Calculated properties

Sr2SnNbO6 (space group No. 123) / SevenNet-0 (machine-learned potential) / volume 14 Å³/atom
ordered W0.5Mo0.5Se2 (space group No. 164) / vdW-DF-cx / volume 21 Å³/atom
SnSi6Ge7 (space group No. 146), -0.8% biaxial strain in the (0001) plane / GGA-PBEsol / volume 22 Å³/atom
B2 RuTa (space group Pm-3m) / r²SCAN / volume 16 Å³/atom; vs lab value: volume = 16.19 Å³/atom (diffraction)
GeSi2 (space group No. 156) / GGA-PBE / volume 21 Å³/atom
Ni6BSi2 (space group No. 189), +1% biaxial strain in the (0001) plane / SevenNet-0 (machine-learned potential) / volume 10 Å³/atom; vs lab value: unstrained Ni6BSi2 (P-62m): volume = 10.38 Å³/atom (diffraction)
tetragonal SrTiO3, -1% uniaxial strain along [001] / PET-OMat-S (machine-learned potential) / volume 12 Å³/atom; vs lab value: unstrained SrTiO3 (I4/mcm): volume = 11.84 Å³/atom (diffraction)
RuCoSi4 (space group No. 166) / GGA-PBEsol / volume 14 Å³/atom
CoNiCu (space group I4mm), +1% uniaxial strain along [110] / PET-OMat-S (machine-learned potential) / volume 11 Å³/atom
In2AlAs2P (space group No. 156), at 3 GPa / GGA-PBEsol / volume 24 Å³/atom
SnSi3O8 (space group Fmm2) / MACE-MPA-0 (machine-learned potential) / volume 20 Å³/atom
ordered ZnS0.5Se0.5 (space group No. 156), -3% biaxial strain in the (0001) plane / Stillinger-Weber (force field) / volume 21 Å³/atom
Fe2CoPd2Ni3 (space group No. 12), -0.8% biaxial strain in the (010) plane / SevenNet-0 (machine-learned potential) / volume 12 Å³/atom
Nb / GFN1-xTB (tight binding) / volume 19 Å³/atom; vs lab value: volume = 18.07 Å³/atom (diffraction)
TaSbO5 (space group P2/m), -2.4% biaxial strain in the (001) plane / PET-MAD-S 1.6 (machine-learned potential) / volume 12 Å³/atom
PbNbO3 (space group No. 221), -3.6% biaxial strain in the (001) plane / GGA-PBEsol / volume 13 Å³/atom
SnSSe (space group No. 10), +2% uniaxial strain along [001] / r2SCAN+D3(BJ)-ATM / volume 25 Å³/atom
ordered LaAl1.5In0.5 (space group No. 25), +2% biaxial strain in the (001) plane / PET-OMAD-S (machine-learned potential) / volume 25 Å³/atom
Hf2Ti3CN4 (space group No. 160), -1% biaxial strain in the (0001) plane / GGA-PBE / volume 10 Å³/atom
In3PAs2 (space group No. 44) / BLYP / volume 30 Å³/atom
SiGe5N8 (space group Pm) / GGA-PBE / volume 12 Å³/atom
ordered PbZr0.5Ti0.5O3 (space group No. 107), -1% biaxial strain in the (100) plane / PET-OMAD-S (machine-learned potential) / volume 13 Å³/atom
Co3NiSi8 (space group No. 47), +3% biaxial strain in the (001) plane / GFN1-xTB (tight binding) / volume 14 Å³/atom
AlVO2Se2 (space group No. 65) / GGA-PBEsol / volume 14 Å³/atom
TiNbCSi (space group No. 160), at 6 GPa / PET-MAD-S 1.6 (machine-learned potential) / volume 13 Å³/atom
SrV2CrO7 (space group No. 59) / PBE+U / volume 14 Å³/atom
Ta4WTiC6 (space group C2/m), +2.4% biaxial strain in the (100) plane / vdW-DF-cx / volume 11 Å³/atom
wurtzite BP / GFN1-xTB (tight binding) / volume 12 Å³/atom; vs lab value: BP (F-43m): volume = 11.77 Å³/atom (diffraction)
TaNbAs2O10 (space group Pm) / PET-MAD-S 1.6 (machine-learned potential) / volume 12 Å³/atom
SiO2 (space group No. 5), +2% biaxial strain in the (001) plane / Tersoff (force field) / volume 19 Å³/atom; vs lab value: unstrained SiO2 (P3221): volume = 12.57 Å³/atom (diffraction)
Cu3PS4 (space group No. 6), -0.8% biaxial strain in the (001) plane / r²SCAN / volume 17 Å³/atom; vs lab value: unstrained Cu3PS4 (Pmn21): volume = 17.52 Å³/atom (diffraction)
ordered Ge0.125Si0.875 (space group No. 115), -1% biaxial strain in the (001) plane / GFN1-xTB (tight binding) / volume 22 Å³/atom